| Formula | Symmetry | Case | Method | Remark | Result | observed |
|---|---|---|---|---|---|---|
| dhcp Pd | - | (0001)-oriented surface, film thickness 4.5 Å | GGA-PBE | - | calculated bandgap 0.0 eV | bulk Pd (Fm-3m): band gap 0 eV (a metal, no gap) |
| TaGeSi | P3212 | (0001)-oriented surface, film thickness 11.1 Å | PET-OMAD-S (machine-learned potential) | - | specific surface energy 2.0 J/m^2 | - |
| Na2TaNbO6 | R3 | - | GGA-PBE | - | average high-frequency dielectric constant 5.194; orientationally averaged refractive index in the long-wavelength limit 2.279; extraordinary minus ordinary refractive index -0.043 | - |
| Y2Ru2O7 pyrochlore | - | - | DFT-LDA | - | near-Fermi-level density of states (DOS, window half-width ≈ 0.4 eV) 0.658 states/eV per atom; spin polarization near the Fermi level -8.14 %; largest local magnetic moment (spin contribution) 0.127 Bohr magnetons | ordered moment 1.36 μB (cubic pyrochlore, for Ru, neutron powder diffraction) |
| Hg3SSeBr2 | C2 | Al at the Hg position (AlHg) (site 4 of 4), x_Al = 8.33% | GGA-PBE | - | lattice parameter along the a axis 13.19 Å; cell length b 10.22 Å; c-axis length 9.012 Å; mean dopant-site bond length (CN = 2) 2.316 Å; atomic volume change ΔΩ/Ω_0 3.088 % | - |
| Sn2GeSe6 | P-31m | freestanding sheet, thickness of 3 layers | SevenNet-0+D3(BJ) (machine-learned potential) | - | energy of cleavage 0.3 J/m^2 | - |
| TaWMo | Fmm2 | (100)-oriented surface, film thickness 6.4 Å | GGA-PBEsol | - | near-Fermi-level density of states (DOS, window half-width ≈ 0.2 eV) 1.329 states/eV per atom | - |
| Zr2Ge2PCl | P4mm | As at the Ge position (AsGe), site fraction 1/8 | GGA-PBE | - | lattice parameter along the a axis 3.706 Å; c-axis length 8.080 Å; mean dopant-site bond length (CN = 8) 2.763 Å; atomic volume change ΔΩ/Ω_0 0.310 % | - |
| InGaAl2S6 | R3 | - | GGA-PBEsol | - | E_form -0.8 eV atom⁻¹ | - |
| YCu2Er | Fm-3m | - | PET-OMat-S (machine-learned potential) | - | cell volume per atom 21 Å³/atom | - |
| CsICl2 | R-3m | (10-10)-oriented surface, film thickness 3.6 Å | GGA-PBEsol | - | VBM depth below vacuum 6.6 eV | - |
| YVO4 | I41/amd | (110)-oriented surface, film thickness 5.0 Å | GGA-PBEsol | - | specific surface energy 0.8 J/m^2 | - |
| 3R-CuInO2 | - | Cd at the In position (CdIn), site fraction 1/7 | GGA-PBEsol | - | calculated maximum gap around the Fermi energy 0.673 eV; calculated ε(lowest unoccupied) − ε(highest occupied) 0.000 eV | - |
| trigonal Te | - | neutral H at an interstitial site (H_i), relative to the pure elements, supercell of 27 atoms | GGA-PBE | - | energy of formation 0.9 eV | - |
| ZnCdHg2S3Se | Pmm2 | - | PBEsol+D3(BJ) | doubtful: it includes the strain energy of another functional's geometry | E_form -0.4 eV atom⁻¹ | - |
| zinc-blende AlAs | F-43m | - | RPBE+D3 | - | cell volume per atom 23 Å³/atom | volume 22.67 Å³/atom (diffraction) |